DFT results

[PBE+U] Ag₃GdCl₆ (space group R3̄): volume = 26.4 Å^3/atom
[GGA-PBEsol] Fe₅VS₈ (space group Pm), 10 GPa: volume = 13.4 Å^3/atom
[GGA-PBEsol] NiSi (space group C2): volume = 11.2 Å^3/atom [experiment: NiSi (Pnma): volume 12.09 Å³/atom (diffraction)]
[GGA-PBEsol] PbCdSn4Se6 (space group P2/m), at 6 GPa: volume = 23.9 Å^3/atom